Simulation summary

- Sb2Te3, sheet: PBE calculated band gap 0.68 eV
- KTaS3 (R3m), pressurized to 4 GPa: AM05 calculated band gap 0.23 eV
- La2Hf2O7 (lanthanum hafnate) (Cmc2_1): PBEsol calculated band gap 3.97 eV [measured: La2Hf2O7 (Fd-3m): band gap = 5.6 eV (film, photoconductivity)]
- ordered Ge1.5Si1.5N4 (Pm): PBEsol calculated band gap 3.27 eV
- PdNi2 (I4/mmm), spin polarisation off: WC calculated band gap 0.00 eV
- ordered In0.5Ga1.5O3 (R3): GW (G0W0@PBE) calculated band gap 3.75 eV [measured: In0.5Ga1.5O3 (alloy, monoclinic beta-Ga2O3 type (dominant), C2/m): band gap = 4.55 eV (film)]
- ZnGa6SiN8 (Pm), pressurized to 6 GPa: PBE0@PBE calculated band gap 4.06 eV
- cubic calcium stannate: HSE06@PBE calculated band gap 3.10 eV [measured: CaSnO3 (perovskite, Pnma): optical gap = 4.44 eV]
- ordered SnS0.25Se0.75 (Pm): PBE calculated band gap 0.62 eV [measured: SnS0.25Se0.75 (alloy, Pnma): band gap = 0.99 eV (77 K)]
- LiBr (lithium bromide) (P6_3/mmc), (10-10) plane strained biaxially by -3%, remaining dimensions unchanged: PBE+SOC calculated band gap 5.07 eV [measured: unstrained LiBr (rock salt, Fm-3m): band gap = 7.6 eV (mostly low-temperature values)]
- ZrTi2 (P6/mmm), +1% biaxial strain in the (0001) plane: PBE calculated band gap 0.00 eV
- Si3As4 (P31c): PBE+D3 calculated band gap 0.29 eV
- Sr3Zr2SnO9 (P4/mmm), pressurized to 4 GPa: revPBE calculated band gap 3.14 eV
- ZrSiC2 (R3m), (0001)-plane biaxial strain: +2.4%: HSE06@PBE calculated band gap 1.92 eV
- CoNiTi2O6 (R3), uniaxial strain ∥ [0001]: +1%: PBEsol (remark: doubtful: the gap is so narrow that the bands may be crossed or inverted) calculated band gap 0.14 eV
- KLiO (I4/mmm): HSEsol calculated band gap 2.81 eV
- moissanite-6H (silicon carbide), (0001)-plane biaxial strain: +3%: HSE06@PBE calculated band gap 2.77 eV [measured: unstrained SiC (6H, P63mc): band gap = 3.0 eV (300 K, indirect)]
- LaYO3 (lanthanum yttrium oxide) (Pnma): HSE06@PBE (remark: doubtful) calculated band gap 7.03 eV
- ordered W0.5Mo0.5Se0.5Te1.5 (P3m1), (0001) plane strained biaxially by -2.4%, remaining dimensions unchanged: GLLB-SC calculated band gap 0.91 eV
- rock-salt magnesium oxide, uniaxial strain ∥ [111]: +1%: GW (G0W0@LDA) calculated band gap 7.39 eV [measured: unstrained MgO (rocksalt, Fm-3m): band gap = 7.77 eV (300 K)]
- B1 sodium fluoride: PBE0@PBE calculated band gap 8.95 eV [measured: band gap = 11.6 eV (NaCl structure)]
- Sr2TiSnO6 (Fm-3m), -2.4% uniaxial strain along [110]: PBEsol calculated band gap 3.06 eV
- ordered Ba0.5Sr0.5RuO3 (Imm2): revTPSS calculated band gap 0.00 eV
- TiFeTe (F-43m): GW (G0W0@PBE) calculated band gap 1.21 eV